First-principles data

When Pb5Ge3O11 (P3) is measured, the volume is 16.76 Å³/atom (diffraction). According to rVV10, lead germanate (P3) has a mean atomic volume of 17.6 A^3/atom.